Simulation summary

BiSbBr₆ (space group R3, rhombohedral), free-standing 2D crystal, 3 layers / PBE0@PBE / CBM depth below vacuum 3.7 eV
LiSr₂CoN₂ (space group P4₂/mnm, tetragonal), neutral Li-on-Co antisite defect (LiCo), 24-atom cell / PBE / net spin magnetic moment per cell 5.999 μ_B / largest on-site spin moment 1.537 μ_B
Na₂MnN₂ (112̄0) (space group P3̄m1, trigonal), 8.9 Å film / r²SCAN / net spin moment 0.5 Bohr magnetons per atom
Cu₂TeSe (space group P3m1, trigonal) / LDA / DOS near E_F (about ±0.4 eV) 0.335 states/eV per atom
NiSi2 (space group Fm-3m), (111) surface, 12.4 Å film / PBEsol / specific surface energy 1.2 J/m²
ZrTiSi₄ (space group F222, orthorhombic), In at the Si position (InSi) (next to 9 Si, 2 Ti and 3 Zr), 1 in 24 / PBEsol / length of lattice vector a 4.956 angstrom / lattice parameter b 8.465 angstrom / c-axis lattice parameter 8.790 angstrom / average bond length at the dopant site (14 nearest neighbors) 2.946 angstrom / ΔV/V (per-atom volumes) 1.895 %
Ba3CaZn2N4 (space group Amm2) / MACE-MPA-0 (machine-learned potential) / ΔH_f -0.5 eV per atom
HfTi₂N₃ (space group I4/mmm, tetragonal) / PET-MAD-S 1.6 (machine-learned potential) / Voigt–Reuss–Hill shear modulus 146.8 GPa / VRH Young's modulus 365.5 GPa / second-order elastic constant C11 443.1 GPa / second-order elastic constant C12 206.8 GPa / second-order elastic constant C13 96.45 GPa / second-order elastic constant C33 472.2 GPa
PtCuSn2, (10-10) film, about 11 Å thick, with Ge for the outermost Sn / PBE / DOS near E_F (about ±0.2 eV) 0.498 states/eV per atom
W₄SeS₇ (space group Cm, monoclinic) / HSE06@PBE / computed largest energy gap near the Fermi level 1.471 eV / computed energy gap between occupied and unoccupied states 1.471 eV
BaNi2P2 (space group I4/mmm), (101) surface, 7.5 Å film / SevenNet-0 (machine-learned potential) / specific surface energy 0.5 J/m²
β-nickel(II) sulfide (112̄0), 18.8 Å film / r²SCAN / computed energy gap 0.0 eV [experiment: bulk NiS (hexagonal NiAs-type, low-temperature phase, P63/mmc): band gap = 0.15 eV (single crystal, optical reflectivity)]